First-principles data

formula & symmetry & system & functional & remark & result & expt. \\
\hline
PtHfSe$_{3}$Te & #156 & +1.5% biaxial strain in the (0001) plane & rVV10 & without LO-TO splitting & highest optical phonon frequency at Γ 196 cm^-1 & - \\
In$_{2}$AgCuS$_{4}$ & #82 & - & HSE06 hybrid DFT & - & maximum zone-centre vibrational frequency of the computational cell 326.8 cm^-1; alloy formation enthalpy from the I-42d parent compounds CuInS$_{2}$ and AgInS$_{2}$ 6.764 meV per atom & - \\
Hf2Ti2O & P4/mmm & +1% uniaxial strain along [110] & DFT (PBEsol) & - & lowest zone-center optical phonon frequency (negative if imaginary) 128.2 cm^-1 & - \\
B2 AlRu & #221 & -1.5% biaxial strain in the (110) plane & HSE06 hybrid DFT & - & calculated energy gap 0.00 eV & unstrained AlRu (Pm-3m): band gap = 0 eV (metallic, no gap) \\